Calculated properties

[r2SCAN] Y2OsO6 (space group P42/mnm): average volume per atom = 13.5 Å^3/atom
[HSE06] CsAs3O6 (space group C2/c): average volume per atom = 26.7 Å^3/atom
[r2SCAN] La12Ru36Si23B (space group P-6m2): average volume per atom = 16.5 Å^3/atom
[r2SCAN+rVV10] CdSb2O6 (space group P-31m): average volume per atom = 12.7 Å^3/atom
[r2SCAN] LaErO3 (space group Pnma): average volume per atom = 14.9 Å^3/atom; vs measured: volume 15.00 Å³/atom (diffraction)
[r2SCAN] monoclinic LaNbO4: average volume per atom = 14.0 Å^3/atom; vs measured: volume 13.85 Å³/atom (diffraction)
[PBEsol] NaNbO2 (space group R-3m): average volume per atom = 10.8 Å^3/atom; vs measured: NaNbO2 (P63/mmc): volume 11.01 Å³/atom (diffraction)
[r2SCAN] LiCaB10 (space group Cmmm): average volume per atom = 9.4 Å^3/atom
[PBEsol] NaHf2Nb2Ge2O (space group P4/nmm): average volume per atom = 17.4 Å^3/atom
[r2SCAN] Sc2NbAlC2 (space group P63/mmc): average volume per atom = 14.9 Å^3/atom
[HSE06] AgAl5Se4S4 (space group F-43m): average volume per atom = 20.1 Å^3/atom
[r2SCAN+rVV10] LiMg2CoAs2 (space group P-4m2): average volume per atom = 18.5 Å^3/atom
[r2SCAN] L21 Co2TiSi: average volume per atom = 11.7 Å^3/atom
[r2SCAN+rVV10] DyAl2Si2 (space group P-3m1): average volume per atom = 19.8 Å^3/atom; vs measured: volume 19.93 Å³/atom (diffraction)
[r2SCAN] alpha-SnO (space group P4/nmm): average volume per atom = 18.0 Å^3/atom; vs measured: volume 18.13 Å³/atom (296 K, diffraction)
[r2SCAN+rVV10] KTlLa2Se4 (space group P2/m): average volume per atom = 31.8 Å^3/atom
[r2SCAN+D4] LiUO3F (space group Pnma): average volume per atom = 17.1 Å^3/atom
[r2SCAN+rVV10] PdPtF8 (space group C2): average volume per atom = 12.2 Å^3/atom
[r2SCAN+rVV10] Cs2Li4SrGe16Si8P24 (space group P4/m): average volume per atom = 22.7 Å^3/atom
[r2SCAN] Ti4Hg2AlN2 (space group R3m): average volume per atom = 14.4 Å^3/atom
[r2SCAN] scheelite-type AgTcO4: average volume per atom = 13.5 Å^3/atom; vs measured: volume 13.84 Å³/atom (100 K, diffraction)
[r2SCAN] Th2MgZnAs2N2 (space group P-4m2): average volume per atom = 19.5 Å^3/atom
[r2SCAN+U+rVV10] Ba4Cu3O6(O2) (space group Cmcm): average volume per atom = 16.3 Å^3/atom
[r2SCAN+rVV10] SrMgSi2S6 (space group I4/mcm): average volume per atom = 23.6 Å^3/atom